Simulation summary

Task: estimate the rev-vdW-DF2 result for Ge4SSe3 in Pm (at 4 GPa).
Answer: lattice constant a 4.143 Å, lattice constant b 3.803 Å, lattice constant c 10.54 Å, density 5.596 g/cm³, mean distance to the nearest neighbour 2.522 Å and shortest distance from Ge to its first shell of neighbours 2.415 Å

Task: estimate the GGA-PBEsol result for the Pt-Cd compound PtCd in R3̄m, rhombohedral.
Answer: lattice constant a 2.920 Å and mean distance from the Cd site to its 12 nearest neighbours 2.871 Å

Q: What does PBE+U give for LiPbCr2F9 in C2/c?
A: The lattice constant a is 6.925 Å, the lattice constant b is 13.52 Å, the lattice constant c is 7.538 Å and the β of the conventional cell is 90.40 °.

Task: estimate the GGA-PBE result for ThCr2Si2-type PrCo2Si2 in I4/mmm (+1.6% biaxial strain in the (001) plane).
Answer: lattice constant a 4.012 Å, mean distance to the nearest neighbour 2.469 Å, shortest distance from Si to its first shell of neighbours 2.306 Å and longest distance from Si to its first shell of neighbours 2.306 Å

Q: What does r²SCAN give for ordered W₀.₇₅Mo₀.₂₅Si₂ in P2/m, monoclinic (-3% (010) biaxial strain)?
A: The lattice constant a is 4.380 Å, the lattice constant b is 4.589 Å, the lattice constant c is 7.615 Å, the density is 9.461 g/cm³, the mean distance to the nearest neighbour is 2.518 Å and the shortest distance from Mo to its first shell of neighbours is 2.529 Å.

Task: estimate the GGA-PBEsol result for La₂RuAlO₆ (lanthanum ruthenium aluminum oxide) in P4/mmm, tetragonal (external pressure of 3 GPa).
Answer: lattice constant a 3.839 Å, lattice constant c 7.663 Å, density 7.380 g/cm³, mean distance to the nearest neighbour 2.049 Å, shortest distance from Al to its first shell of neighbours 1.835 Å and longest distance from Al to its first shell of neighbours 1.919 Å

Q: What does GGA-PBEsol give for ScGa₂AlN₄ (scandium gallium aluminum nitride) in P4̄2m, tetragonal (external pressure of 12 GPa)?
A: The lattice constant a is 4.494 Å, the lattice constant c is 4.416 Å, the density is 4.979 g/cm³, the mean distance to the nearest neighbour is 1.903 Å, the shortest distance from Ga to its first shell of neighbours is 1.928 Å and the longest distance from Ga to its first shell of neighbours is 1.928 Å.

Task: estimate the GGA-PBEsol result for rutile magnesium fluoride in P4₂/mnm, tetragonal (-2.4% (001) biaxial strain).
Answer: lattice constant a 4.514 Å, lattice constant c 3.106 Å, density 3.268 g/cm³, mean distance to the nearest neighbour 1.941 Å, shortest distance from Mg to its first shell of neighbours 1.941 Å and longest distance from Mg to its first shell of neighbours 1.995 Å
In experiments on unstrained MgF2 (P42/mnm), the density is 3.148 g/cm³ (theoretical density). In experiments on unstrained MgF2 (tetragonal, P42/mnm), a = 4.623, c = 3.052 Å (298 K).

Q: What does DFT-LDA give for YNbO4 in P-4m2 (at 1.5 GPa)?
A: The lattice constant a is 3.508 Å, the lattice constant c is 5.256 Å, the density is 6.312 g/cm³, the longest distance from O to its first shell of neighbours is 2.522 Å and the change in volume is -0.752 %.
In the lab, YNbO4 (β-fergusonite, C2/c) at ambient pressure shows a density of 5.57 g/cm³ (calculated from cell).

Q: What does GGA-PBEsol give for Li₂NbBiO₆ (lithium niobium bismuth oxide) in R3̄, rhombohedral?
A: The lattice constant a is 5.211 Å, the lattice constant c is 14.31 Å, the density is 6.095 g/cm³, the mean distance to the nearest neighbour is 1.972 Å, the shortest distance from Li to its first shell of neighbours is 1.955 Å and the longest distance from Li to its first shell of neighbours is 1.955 Å.

Q: What does GGA-PBE give for Zr₂CrB₂ (zirconium chromium boride) in P4/mbm, tetragonal (spin-paired calculation)?
A: The lattice constant a is 6.201 Å, the lattice constant c is 3.403 Å, the density is 6.498 g/cm³ and the mean distance to the nearest neighbour is 2.240 Å.

Task: estimate the GGA-PBE result for CoAs in Pnma (-3% biaxial strain in the (001) plane).
Answer: lattice constant a 5.107 Å, lattice constant b 3.389 Å, lattice constant c 6.057 Å, density 8.480 g/cm³, mean distance to the nearest neighbour 2.304 Å and shortest distance from As to its first shell of neighbours 2.304 Å
As measured, CoAs (orthorhombic MnP-type, Pnma) has a = 5.28 Å (300 K, Pnma setting, powder XRD, on the paper's own axes). As measured, unstrained CoAs (Pnma) has a density of 8.22 g/cm³ (300 K).

Q: What does GGA-PBE give for the Ag-Al compound AgAl in P3m1, trigonal?
A: The lattice constant a is 2.972 Å, the lattice constant c is 17.79 Å, the density is 6.582 g/cm³ and the mean distance to the nearest neighbour is 2.773 Å.

Q: What does r²SCAN give for Ta₃VO₁₀ (tantalum vanadium oxide) in Pm, monoclinic (external pressure of 5 GPa)?
A: The lattice constant a is 3.854 Å, the lattice constant b is 3.761 Å, the lattice constant c is 12.65 Å, the density is 6.828 g/cm³, the mean distance to the nearest neighbour is 1.850 Å and the shortest distance from V to its first shell of neighbours is 1.605 Å.

Task: estimate the GGA-PBEsol result for ordered Hf₀.₅Ti₀.₅B in Pmc2₁, orthorhombic (+2% [100] uniaxial strain).
Answer: lattice constant a 3.182 Å, lattice constant b 4.718 Å, lattice constant c 6.256 Å, density 8.768 g/cm³, mean distance to the nearest neighbour 2.135 Å and shortest distance from B to its first shell of neighbours 1.867 Å

Task: estimate the GGA-PBE result for Co₂Ni₃Si₁₀ (cobalt nickel silicide) in C2/m, monoclinic (+1% (001) biaxial strain).
Answer: lattice constant a 12.76 Å, lattice constant b 3.846 Å, lattice constant c 9.332 Å, density 4.828 g/cm³, mean distance to the nearest neighbour 2.323 Å and shortest distance from Ni to its first shell of neighbours 2.335 Å

Q: What does GGA-PBEsol give for TiTaNbC₃ (titanium tantalum niobium carbide) in P3̄m1, trigonal (external pressure of 4 GPa)?
A: The lattice constant a is 3.101 Å, the lattice constant c is 15.15 Å, the density is 9.418 g/cm³, the mean distance to the nearest neighbour is 2.181 Å, the shortest distance from Ti to its first shell of neighbours is 2.157 Å and the longest distance from Ti to its first shell of neighbours is 2.178 Å.

Q: What does GGA-PBE give for Hf₂ZrTiO₈ (hafnium zirconium titanium oxide) in I4̄2m, tetragonal (+3% (001) biaxial strain)?
A: The lattice constant a is 5.197 Å, the lattice constant c is 10.33 Å, the density is 7.426 g/cm³, the mean distance to the nearest neighbour is 2.013 Å, the shortest distance from Ti to its first shell of neighbours is 1.880 Å and the longest distance from Ti to its first shell of neighbours is 1.880 Å.

Task: estimate the r2SCAN+D3(BJ) result for HfZr₂TiSe₈ (hafnium zirconium titanium selenide) in P2/m, monoclinic (+1% (100) biaxial strain).
Answer: lattice constant a 6.106 Å, lattice constant b 3.759 Å, lattice constant c 13.01 Å, density 5.788 g/cm³, mean distance to the nearest neighbour 2.633 Å and shortest distance from Zr to its first shell of neighbours 2.670 Å

Q: What does PBE+U give for Li4RuCo3O8 in R-3m?
A: The lattice constant a is 5.932 Å and the lattice constant c is 14.58 Å.

Task: estimate the GGA-PBEsol result for HfZr₃C₃N in R3m, rhombohedral.
Answer: lattice constant a 3.276 Å, lattice constant c 32.04 Å, density 8.403 g/cm³, mean distance to the nearest neighbour 2.288 Å, shortest distance from N to its first shell of neighbours 2.312 Å and longest distance from N to its first shell of neighbours 2.342 Å

Q: What does GGA-PBEsol give for HgS in P63mc?
A: The lattice constant a is 4.162 Å, the lattice constant c is 33.97 Å, the density is 7.583 g/cm³, the mean distance to the nearest neighbour is 2.548 Å, the shortest distance from Hg to its first shell of neighbours is 2.547 Å and the longest distance from Hg to its first shell of neighbours is 2.551 Å.
In experiments on HgS (alpha, P3121), the density is 8.1 g/cm³ (298 K).

Task: estimate the GGA-PBEsol result for Au2PbPSb in Amm2.
Answer: lattice constant a 11.93 Å, lattice constant b 3.520 Å, lattice constant c 12.00 Å, density 9.934 g/cm³, mean distance to the nearest neighbour 2.486 Å and shortest distance from Sb to its first shell of neighbours 2.483 Å

Q: What does GGA-PBEsol give for Co₂NiSi₆ (cobalt nickel silicide) in Immm, orthorhombic?
A: The lattice constant a is 3.760 Å, the lattice constant b is 5.334 Å, the lattice constant c is 11.30 Å, the density is 5.058 g/cm³, the mean distance to the nearest neighbour is 2.298 Å and the shortest distance from Ni to its first shell of neighbours is 2.316 Å.